Calculated properties

## Pt6InGe in I-42m
DFT-HSE06 results
atomic volume: 15.7 Å³/atom

## SrRh2As2 in I4/mmm, +3.6% uniaxial strain along [001]
AM05 results
atomic volume: 19.6 Å³/atom

## CsKPdC2 in P3m1
MACE-MPA-0 (machine-learned potential) results
atomic volume: 27.3 Å³/atom

## Al3PAs2 in I-4m2, +2% biaxial strain parallel to (001)
GFN1-xTB (tight binding) results
atomic volume: 21.9 Å³/atom

## antifluorite K2Te, +1.5% strain applied along the [001] axis
DFT-PBEsol results
atomic volume: 44.6 Å³/atom
lab value: unstrained K2Te (Fm-3m): volume = 45.15 Å³/atom (diffraction)

## GeSi5 in I-4m2
vdW-DF3-opt2 results
atomic volume: 20.7 Å³/atom

## W2RhCu in I4/mmm
DFT-r2SCAN results
atomic volume: 14.2 Å³/atom

## CdO in F-43m
DFT-PBEsol results
atomic volume: 16.1 Å³/atom
lab value: CdO (Fm-3m): volume = 12.94 Å³/atom (diffraction)

## Na5BiF8 in C2/m
DFT-r2SCAN results
atomic volume: 15.6 Å³/atom

## ordered Hg0.6Zn0.4Te in Imm2
r²SCAN+D4 results
atomic volume: 32.1 Å³/atom

## MgLaScZrO in Pmmm
DFT-HSE06 results
atomic volume: 20.7 Å³/atom

## Mg2Ge2P3N in C2
DFT-PBEsol results
atomic volume: 18.7 Å³/atom

## KRbLaYTe4 in P2/m, +0.8% biaxial strain in the (001) plane
PET-OMat-S (machine-learned potential) results
atomic volume: 39.5 Å³/atom

## ordered Mg0.5Hg0.5Se in P-4m2, +1.2% biaxial strain parallel to (001)
DFT-PBEsol results
atomic volume: 27.6 Å³/atom

## Al2B3N5 in I-4m2, +2% biaxial strain in the (100) plane
PET-MAD-S 1.6 (machine-learned potential) results
atomic volume: 7.8 Å³/atom

## TiV2N in P4/nmm
SCAN results
atomic volume: 11.6 Å³/atom

## Ti6TaMoGe4 in C2/m
DFT-PBEsol results
atomic volume: 15.4 Å³/atom

## WNb in P21/m
DFT-HSE06 results
atomic volume: 16.6 Å³/atom

## CaAu2Si2 in Fmmm
TM results
atomic volume: 18.4 Å³/atom
lab value: CaAu2Si2 (I4/mmm): volume = 18.70 Å³/atom (diffraction)

## FePd2Cu in P4/mmm, -0.75% strain applied along the [001] axis
rev-vdW-DF2 results
atomic volume: 13.5 Å³/atom

## pyrite-type SnO2 in Pa-3
DFT (LDA) results
atomic volume: 10.7 Å³/atom
lab value: SnO2 (P42/mnm): volume = 11.91 Å³/atom (diffraction)

## Mn2Fe2N in P4/mmm
DFT-PBEsol results
atomic volume: 9.9 Å³/atom

## WZrC2 in P-6
MS-PBEl results
atomic volume: 12.2 Å³/atom

## PdZnAgCu in P4mm
DFT-r2SCAN results
atomic volume: 14.2 Å³/atom